Calculated properties

- tetragonal LaRuCoSi2 [I-4m2, #119]: GGA-PBEsol V/N 16 Å3/atom
- W2Mo2CrN5 [P-6m2], P3m1 order with 18% unlike pairs: RPA@r2SCAN energy per atom referenced to the P3m1-ordered phase with 9% unlike pairs 18.52 meV atom⁻¹
- Fe2NiPd [P4/nmm]: HSE06 hybrid DFT electronic density of states near the Fermi level (within about 0.2 eV) 0.396 states/eV per atom, spin polarization near E_F -45.04 %, highest spin moment of any atom 3.341 Bohr magnetons
- Ga5Al3As8 [Cm], at 4 GPa: GGA-PBEsol calculated electronic band gap 1.0 eV
- tetragonal Ca2LuAu7P3 [I-4m2, #119]: GGA-PBEsol lowest zone-centre optic mode frequency (negative when imaginary) -31.03 cm^-1
- triclinic C12H14Cl2N2O8 [P-1, #2]: HSE06+D3(BJ) (remark: doubtful) hole effective mass m_h* harmonically averaged over directions 6.004 m_0
- orthorhombic GaB3P2Sb2 [Amm2, #38]: GGA-PBEsol ΔH_f 0.2 eV per atom
- monoclinic C7H6Cl4N2O2 [Cc, #9], at 2 GPa: DFT-LDA calculated min. direct gap 2.584 eV
- tetragonal MgZn4STe4 [I-4m2, #119], +4.5% [110] uniaxial strain: SevenNet-0 (machine-learned potential) total energy per atom referenced to zero strain 5.297 meV atom⁻¹, uniaxial stress (tension positive) 1.399 GPa
- L12 TiPd3 [Pm-3m, #221], -3.6% [111] uniaxial strain: GGA-PBEsol V/N 14 Å3/atom [expt.: unstrained TiPd3 (Pm-3m): volume 13.94 Å³/atom (diffraction)]
- Bi2Te3-type In2Te3 [R-3m], at 0.5 GPa: rVV10 V/N 32 Å3/atom [expt.: In2Te3 (F-43m) at ambient pressure: volume 35.18 Å³/atom (diffraction)]
- monoclinic Pb2GeSe4 [P2_1/m, #11], same cell size and shape as Ba2GeSe4: GGA-PBEsol hole effective mass m_h* harmonically averaged over directions 0.451 m_0
- tetragonal Ti2CrIr2CuGa2 [P-4m2, #115], +1.5% axial strain along [100] at fixed cross-section: GGA-PBEsol mean nearest-neighbor separation 2.594 Å, smallest first-neighbour distance of copper 2.593 Å, largest Cu–ligand distance in the first coordination shell 2.645 Å
- Sr4Rh3P [Pmm2]: GGA-PBEsol V/N 26 Å3/atom
- monoclinic Zr3TaC2 [Pm, #6]: OFR2 electronic density of states near the Fermi level (within about 0.4 eV) 0.724 states/eV per atom
- tetragonal NbNO5 [P4/nmm, #129]: GGA-PBEsol (remark: without LO-TO splitting) highest phonon wavenumber at q = 0 (without LO–TO splitting) 1032 cm^-1
- MgAu5P [P4/mmm]: OFR2 electronic density of states near the Fermi level (within about 0.2 eV) 0.345 states/eV per atom
- rhombohedral Ta4C3 [R-3m, #166], same cell size and shape as Hf4C3: GGA-PBEsol electronic density of states near the Fermi level (within about 0.2 eV) 0.283 states/eV per atom, Hill-averaged shear modulus G_H 122.6 GPa, VRH Young's modulus 287.1 GPa, second-order elastic constant C11 353.6 GPa, second-order elastic constant C12 66.95 GPa, second-order elastic constant C13 51.39 GPa
- rhombohedral SrBi2NbO6 [R3, #146]: AM05 electronic density of states near the Fermi level (within about 0.2 eV) 0.259 states/eV per atom
- trigonal InAlPSb [P3m1, #156]: SevenNet-0 (machine-learned potential) second-order elastic constant C44 14.62 GPa, Poisson's ratio (Hill) 0.339, empirically predicted hardness H_V 2.739 GPa, longitudinal wave velocity of the polycrystalline aggregate 4.158 km/s, polycrystalline transverse sound velocity 2.055 km/s, Debye temperature from elastic constants 224.9 K
- Zn4Pd2GaAl [P-6m2]: r2SCAN meta-GGA calculated electronic band gap 0.0 eV
- tetragonal Mg4ZrTiFe2Rh8 [I4/mmm, #139]: PBEsol+DMFT maximum PM-phase persistent d-shell moment 2.980 Bohr magnetons, maximum instantaneous local moment of a d shell 3.106 Bohr magnetons
- tetragonal Mg2GdAg [I4/mmm, #139]: HSE06 hybrid DFT calculated electronic band gap 0.0 eV
- monoclinic Pd3Ag2Cu2 [C2/m, #12]: HSE06 hybrid DFT electronic density of states near the Fermi level (within about 0.2 eV) 0.186 states/eV per atom